DFT results

the (001) LiBiF$_{4}$ surface in I4$_{1}$/a, tetragonal (film thickness 8.4 Å) was studied in DFT-HSE06, where its calculated minimum vertical band gap equals 5.975 eV.
Within HSE06+D3, a two-dimensional structure of CdClI in P2$_{1}$/m, monoclinic (1L) is found to have a calculated minimum vertical band gap of 3.961 eV.
A sheet of Zr3S5Te in P31m (3 layers) was studied in HISS, where its calculated minimum vertical band gap equals 2.189 eV.
Mg$_{\mathrm{Ta}}$ in Ta$_{2}$O$_{5}$ in Cmmm, orthorhombic (site fraction 1/8) was studied in DFT-r2SCAN (remark: doubtful), where its substitutional energy equals 8.01 eV.
Within DFT-PBEsol, Bi$_{\mathrm{Sn}}$ (6-fold site) in CuMn$_{2}$Sn$_{2}$ in P2/c, monoclinic (site fraction 1/12) is found to have a D(E) averaged from about 0.4 eV below to about 0.4 eV above E$_{F}$ of 0.616 states/eV per atom, a spin polarization near E$_{F}$ of -5.13 %, a M$_{tot}$ per cell of 26.5 μ_B and a maximum atom-resolved spin moment of 2.536 μ_B.
Within OFR2, Ta$_{\mathrm{Sc}}$ (next to 4 In and 8 Sc) in ordered Sc$_{3}$In$_{0.5}$Ga$_{0.5}$ in P4/mmm, tetragonal (site fraction 1/24) (remark: doubtful: it includes the strain energy of another functional's geometry) is found to have a substitutional energy of 0.93 eV.
Within DFT-HSE06, the (010) surface of Au6Ag2Ge in Cmmm (14.1 Å film) is found to have a calculated energy band gap of 0.00 eV.
Within MACE-MPA-0+D3(BJ) (machine-learned potential), ordered LiGaSe$_{0.5}$Te$_{1.5}$ in C2, monoclinic is found to have a Debye temperature derived from elastic moduli of 189.2 K.
Sr$_{2}$Pt$_{4}$Zn$_{3}$Al in P-4m2, tetragonal was studied in WC, where its D(E) averaged from about 0.4 eV below to about 0.4 eV above E$_{F}$ equals 0.344 states/eV per atom.
Within DFT (LDA), CaMgCu2P2 in P-3m1 (remark: doubtful: it includes the strain energy of another functional's geometry) is found to have an E$_{f}$ of -0.65 eV per atom.
Zn$_{\mathrm{In}}$ in Mg$_{9}$InSn$_{2}$ in P4/mmm, tetragonal (site fraction 1/4) was studied in DFT-PBEsol, where its D(E) averaged from about 0.4 eV below to about 0.4 eV above E$_{F}$ equals 0.385 states/eV per atom.
Si$_{\mathrm{As}}$ in Sr$_{5}$As$_{3}$ in P6$_{3}$/mcm, hexagonal (site fraction 1/12) was studied in BEEF-vdW (remark: doubtful: it includes the strain energy of another functional's geometry), where its substitutional energy equals 1.94 eV.
Cu$_{2}$MnSiS$_{4}$ in I-42m, tetragonal was studied in DFT-r2SCAN, where its lowest zone-center optical phonon frequency (negative if imaginary) equals 76.93 1/cm.
Within DFT-PBEsol, LaSi in P21/m is found to have an average volume per atom of 24.7 Å3/atom. Measurements on LaSi (Pnma) find a volume of 25.16 Å³/atom (diffraction).
the (010) ordered Sn$_{0.25}$Si$_{0.25}$Ge$_{0.5}$ surface in Pmc2$_{1}$, orthorhombic (hydrogen-terminated film, 21.3 Å thick) was studied in HISS, where its electron affinity χ equals 3.65 eV.
the (001) Au$_{2}$Al surface in Pnma, orthorhombic (film thickness 4.4 Å) was studied in DFT (LDA), where its vacuum work function equals 4.82 eV.
Within BEEF-vdW, neutral V$_{\mathrm{Ba}}$ in BaCoF$_{6}$ in R-3m, rhombohedral (32-atom supercell, referenced to the pure elements) (remark: doubtful: it includes the strain energy of another functional's geometry) is found to have a defect formation enthalpy ΔH$_{f}$ of 12.58 eV.
Within DFT-PBEsol, Li6Ce2BiAs3 in Cm is found to have an average volume per atom of 19.0 Å3/atom.
tetragonal ErFe2B2(100) surface in I4/mmm, #139 (t_film = 7.1 Å) was studied in DFT-r2SCAN, where its D(E) averaged from about 0.2 eV below to about 0.2 eV above E$_{F}$ equals 0.644 states/eV per atom, its spin polarization near E$_{F}$ equals -14.05 % and its maximum atom-resolved spin moment equals 2.908 μ_B.
KLi2F3 in I4/mmm was studied in DFT-PBEsol (remark: doubtful), where its directionally averaged hole effective mass (harmonic mean) equals 2.061 m_e.
Within DFT-PBEsol, a neutral Ti-on-W antisite in TiNbWN3 in P3m1 (24-atom cell) is found to have a D(E) averaged from about 0.4 eV below to about 0.4 eV above E$_{F}$ of 0.327 states/eV per atom.
I$_{\mathrm{Br}}$ in Ag$_{3}$Br$_{2}$Cl$_{2}$ in P-1, triclinic (site fraction 1/10) was studied in DFT-PBEsol, where its substitutional energy equals 0.15 eV.
Within r2SCAN+SOC, neutral V$_{\mathrm{Sc}}$ in La$_{2}$Sc$_{2}$Ge$_{2}$N in I4/mmm, tetragonal (35-atom supercell, referenced to the pure elements) (remark: doubtful: it includes the strain energy of another functional's geometry) is found to have a defect formation enthalpy ΔH$_{f}$ of 2.56 eV.
Within DFT-HSE06, ordered Sc$_{0.8}$Ga$_{0.2}$N in Immm, orthorhombic is found to have an a of 3.143 angstrom, a cell parameter along the b axis of 4.483 angstrom, a c of 15.63 angstrom, a mass per unit volume of 4.819 g/cm³, a mean nearest-neighbour (NN) spacing of 2.202 angstrom and a shortest interatomic contact of 2.172 angstrom.
Within DFT-PBEsol, Te$_{\mathrm{Si}}$ in β-MoSi$_{2}$ in P6$_{2}$22, hexagonal (site fraction 1/18) is found to have a substitutional energy of 4.22 eV.
The (001) surface of BiAlTe3 in P21/m (21.4 Å film) was studied in DFT (LDA), where its electron affinity χ equals 4.31 eV.
Within DFT-r2SCAN, KCl2 in C2/m is found to have an average volume per atom of 32.0 Å3/atom.
Within DFT-HSE06, neutral Pd$_{\mathrm{In}}$ in Ti$_{2}$Pd$_{2}$InSb in Fdd2, orthorhombic (24 atoms per supercell) (remark: doubtful: the moment doesn't fit the electron count, so bands are partly filled on this k-mesh) is found to have a calculated gap between the highest occupied and lowest unoccupied levels of 0.000 eV, a M$_{tot}$ per cell of 1.5 μ_B and a maximum atom-resolved spin moment of 0.556 μ_B.
Mg3WN4 in C2/m was studied in DFT-r2SCAN, where its calculated energy band gap equals 2.20 eV.
Ag substituting for Rh in CeRh2Si2 in I4/mmm (1 in 10) was studied in DFT-r2SCAN, where its D(E) averaged from about 0.4 eV below to about 0.4 eV above E$_{F}$ equals 0.999 states/eV per atom, its spin polarization near E$_{F}$ equals 28.39 %, its M$_{tot}$ per cell equals 2.71 μ_B and its maximum atom-resolved spin moment equals 0.670 μ_B.
the (010) Ag$_{2}$CdSiS$_{3}$Te surface in Cm, monoclinic (film thickness 3.9 Å) was studied in TM, where its calculated energy band gap equals 1.87 eV.
Within DFT-r2SCAN, the (010) Y$_{2}$IrSi$_{2}$ surface in C2/m, monoclinic (film thickness 6.3 Å) is found to have a mean nearest-neighbour (NN) spacing of 2.606 angstrom, a slab thickness between the outermost nuclei of 4.317 angstrom and a shortest interatomic contact of 2.281 angstrom.